Formula & Symmetry & System & Functional & Remark & Result & measured \\
\hline
InAlPAs & R3m & - & revPBE & - & calculated band gap 1.02 eV & - \\
orthorhombic CoAgC2 & Amm2, #38 & - & PBE & - & volume 10.9 Å³ per atom & - \\
V7AgO12 & C2/m & - & PBE+U & - & volume 10.8 Å³ per atom & - \\
Co3S4 & Fd-3m & +1.6% uniaxial strain along [001], other dimensions held & PBE & - & density of states within about 0.4 eV of the Fermi level 0.684 states/eV per atom; energy relative to the unstrained cell 2.070 meV/atom; uniaxial stress, positive in tension 3.153 GPa & - \\
tetragonal ordered PbS0.5Se0.5 & P4/nmm, #129 & - & r2SCAN+rVV10 & - & volume 27.6 Å³ per atom & - \\
tetragonal K3TaNb2O9 & P4/mmm, #123 & [001]–[110] shear strain: +3.38% & PBEsol & - & electron effective mass 0.39 electron masses & - \\
Ba2ScSbO6 & P4/mmm & P4/mmm order with 67% unlike pairs & r2SCAN & - & volume 14.0 Å³ per atom & - \\
fluorite-type CoSi2 & Fm-3m & +1.6% biaxial strain in the (110) plane, other dimensions held & PET-MAD-S 1.6 (machine-learned potential) & - & energy relative to the unstrained cell 7.043 meV/atom; mean in-plane stress, positive in tension 5.479 GPa & - \\
MoRu9 & P-6m2 & - & PBE & - & density of states within about 0.2 eV of the Fermi level 0.865 states/eV per atom & - \\
Zn4S2SeTe & P3m1 & - & PBE & - & elastic constant C13 32.34 GPa; elastic constant C33 114.1 GPa; elastic constant C44 22.60 GPa; Poisson's ratio (Hill average) 0.296; longitudinal speed of sound in a polycrystal 4.440 km/s; transverse speed of sound in a polycrystal 2.391 km/s & - \\
orthorhombic PbSnO3 & Pnma, #62 & - & rSCAN & - & calculated band gap 2.01 eV & PbSnO3 (Fd-3m): band gap 2.8 eV (powder, UV-vis diffuse reflectance) \\
α-Si3N4 & P31c, #159 & (10-10) biaxial strain, ε = +2.4% & RPBE & - & electron effective mass 0.79 electron masses & Si3N4 (amorphous): electron mass 0.5 m_e (film, approximate value) \\
rhombohedral ordered Hf0.5Zr0.5O2 & R-3m, #166 & under an applied pressure of 4.5 GPa & SCAN & - & volume 10.6 Å³ per atom & - \\
monoclinic Zn4SnSiO8 & C2/m, #12 & at the lattice parameters of Cd4SnSiO8 & PBEsol & - & mean distance to the nearest neighbour 1.971 Å; mean distance from the Zn site to its first shell of neighbours 2.215 Å & - \\
triclinic ordered Hf0.75Zr0.25O2 & P1, #1 & [010]–[001] shear strain: +1.5% & SevenNet-l3i5 (machine-learned potential) & - & energy relative to the unstrained cell 0.706 meV/atom; shear stress 1.277 GPa & - \\
CaTiO3 & Pm-3m & on the lattice of SrTiO3 & PBE & - & mean electronic relative permittivity 6.219; long-wavelength refractive index (mean over directions) 2.494; birefringence (extraordinary less ordinary index) 0.000 & unstrained CaTiO3 (Pnma): electronic permittivity 6 (square of refractive index), refractive index 2.35 (average index); unstrained CaTiO3 (perovskite, orthorhombic, Pnma): size of the birefringence 0.002 (single crystal, at 589 nm) \\
Sr2CoO2Br2 & I4/mmm & - & LDA & - & density of states within about 0.2 eV of the Fermi level 0.831 states/eV per atom; spin polarisation near the Fermi level -89.20 %; largest spin moment on one atom 2.006 μB & - \\
B2 ScMg & Pm-3m & - & PBEsol & - & density 2.541 g/cm³; mean distance to the nearest neighbour 3.086 Å; lattice constant a 3.564 Å; mean distance from the Mg site to its 8 nearest neighbours 3.086 Å & a = 3.597 Å (experiment quoted from Pearson's Handbook) \\
In2Ga2P3As & R3m & -3% uniaxial strain along [0001] & MACE-MPA-0 (machine-learned potential) & - & energy relative to the unstrained cell 7.395 meV/atom; uniaxial stress, positive in tension -3.185 GPa & - \\
SbB7N8 & P-6m2 & - & LDA & doubtful: it includes the strain energy of another functional's geometry & formation energy -0.02 eV per atom & - \\
SnGeSSe & Pmc21 & - & HSE06@PBE & - & calculated smallest direct gap 1.379 eV & - \\
21R-SiC & R3m, #160 & +0.75% uniaxial strain parallel to [0001] & PBE & - & volume 10.6 Å³ per atom & unstrained SiC (P3m1): volume 10.35 Å³/atom (diffraction) \\
hexagonal SrLa3As3S & P-6m2, #187 & - & MACE-MPA-0 (machine-learned potential) & - & volume 33.7 Å³ per atom & - \\
orthorhombic CoNiGeSi & Pmm2, #25 & - & PBE & doubtful: it relaxed to a cell whose proportions differ from the given one's by over 8% & volume 12.4 Å³ per atom & - \\